First-principles data

monoclinic GaAl3As2P2 (space group Pm)
functional: DFT-r2SCAN
remark: doubtful
direction-averaged hole mass m_h (harmonic mean): 0.304 m_e

NaLiTa2O6 (space group R3), R3 order with 23% unlike pairs
functional: HISS
remark: doubtful: it includes the strain energy of another functional's geometry
energy relative to the R3 ordering with 100% unlike pairs: 234.1 meV/atom

orthorhombic Al4NP2As (space group Pmm2)
functional: SevenNet-l3i5 (machine-learned potential)
lowest Γ-point phonon frequency excluding acoustic modes (imaginary reported as negative): 100.2 1/cm

NaLiCrO4 (space group I-4)
functional: DFT-HSE06
formation energy per atom: -1.82 eV per atom

As3SeS2Cl3 (space group P1), P1 order with 33% unlike pairs
functional: rVV10
formation energy per atom: -0.43 eV per atom

Zn3SSeTe (space group Imm2), +1.5% uniaxial strain along [010]
functional: DFT-PBEsol
volume: 23.2 Å³ per atom

GdAlH6 (space group R-3m)
functional: PET-OMat-S (machine-learned potential)
volume: 8.7 Å³ per atom

Sr2CuGaO3S (space group P4/nmm), +5.4% shear strain between [001] and [110]
functional: r2SCANh
calculated direct band gap: 1.885 eV
lab value: unstrained Sr2CuGaO3S (P4/nmm): band gap = 2.43 eV (powder, diffuse reflectance)

orthorhombic Y4P3Bi (space group Cmmm)
functional: PET-OMat-S (machine-learned potential)
lowest Γ-point phonon frequency excluding acoustic modes (imaginary reported as negative): 80.50 1/cm

monoclinic Zr5NbC5 (space group C2/m), under uniaxial strain of +0.75% in the [001] direction
functional: optB88-vdW
calculated energy band gap: 0.00 eV

rhombohedral AlInS2 (space group R3m)
functional: DFT-HSE06
calculated direct band gap: 2.090 eV

cubic Rb3NiH6 (space group Fm-3m)
functional: MACE-MPA-0 (machine-learned potential)
formation energy per atom: -0.17 eV per atom

hexagonal Ga4TeSe3 (space group P6_3mc), under uniaxial strain of +1.5% in the [1-100] direction
functional: rev-vdW-DF2
lattice parameter a: 3.916 Å
c-axis lattice parameter: 32.27 Å
ρ: 5.030 g/cc
⟨d_NN⟩: 2.496 Å
shortest Te–neighbor distance in the first coordination shell: 2.633 Å
longest Te bond length in the first coordination shell: 2.638 Å

hexagonal Na6CuS4 (space group P6_3mc)
functional: PET-OMat-S (machine-learned potential)
volume: 21.4 Å³ per atom

orthorhombic BeHgGe2As4 (space group Ama2)
functional: DFT-PBEsol
calculated energy band gap: 0.00 eV

orthorhombic SrSn2Se3 (space group Immm), under uniaxial strain of +1.2% in the [010] direction
functional: DFT-HSE06
calculated energy band gap: 1.00 eV

trigonal HfZr4Se5Te5 (space group P3m1), under uniaxial strain of +1.5% in the [1-100] direction
functional: r2SCAN+rVV10
density of states within about 0.4 eV of the Fermi energy: 0.223 states/eV per atom
E_strained − E_unstrained: 1.535 meV/atom
σ_uniaxial (tensile > 0): 1.270 GPa

tetragonal CaTiMnP2 (space group I-4m2)
functional: PET-OMat-S (machine-learned potential)
remark: doubtful: it relaxed to a cell whose proportions differ from the given one's by over 8%
incompressibility: 61 GPa

cubic Cd3PbSe4 (space group Pm-3m), same cell size and shape as Cd3PbS4
functional: DFT-PBEsol
incompressibility: 110 GPa

monoclinic K2FeO2F4 (space group C2/m)
functional: PBEsol+U
calculated energy band gap: 1.54 eV

BaAl2TiO6 (space group P4/mmm)
functional: DFT-r2SCAN
volume: 10.3 Å³ per atom

tetragonal Cu3VSe2Te2 (space group I-4m2)
functional: DFT-HSE06
formation energy per atom: -0.49 eV per atom

MnV2S2Se2 (space group C2/m), spins parallel
functional: HSE12s
maximum local spin moment: 4.250 μ_B

alpha-NbPt3, +1% biaxial strain parallel to (100)
functional: DFT-r2SCAN
density of states within about 0.2 eV of the Fermi energy: 0.560 states/eV per atom
E_strained − E_unstrained: 4.350 meV/atom
mean in-plane stress σ_∥ (positive = tensile): 4.382 GPa

orthorhombic Co6Mg3Al2Si (space group Immm), external pressure of 4.5 GPa
functional: AM05
density of states within about 0.4 eV of the Fermi energy: 0.650 states/eV per atom

trigonal VMo2Se4Te2 (space group P3m1)
functional: r2SCAN+rVV10
ρ: 6.540 g/cc
⟨d_NN⟩: 2.588 Å
lattice parameter a: 3.396 Å
c-axis lattice parameter: 20.69 Å
average of the 6 shortest interatomic distances from the V site: 2.511 Å

tetragonal Ca3Y (space group P4/mmm)
functional: optPBE-vdW
volume: 38.6 Å³ per atom

hexagonal Hf3Zr3CoBi2 (space group P-62m), +1% biaxial strain parallel to (0001)
functional: WC
density of states within about 0.2 eV of the Fermi energy: 0.747 states/eV per atom

orthorhombic C26H18N4Ni (space group Cmc2_1), external pressure of 6 GPa
functional: DD-RSH-CAM
calculated direct band gap: 2.296 eV

Fe6InGe (space group P4/mmm), +3% shear strain between [110] and [001]
functional: PBEsol+DMFT
maximum long-time d-shell magnetic moment in the paramagnetic phase: 1.914 μ_B
max. d-shell μ_inst: 2.372 μ_B

cubic MnRhAgSn (space group F-43m)
functional: r2SCAN+SOC
density of states within about 0.2 eV of the Fermi energy: 0.450 states/eV per atom
maximum local spin moment: 4.081 μ_B
maximum absolute local orbital moment: 0.009 μ_B

tetragonal Sb (space group P4/mmm)
functional: DFT-r2SCAN
remark: doubtful
real part of the complex refractive index at 589 nm: 0.597
lab value: Sb (R-3m): refractive index = 3.04 (at 589 nm, bulk metal)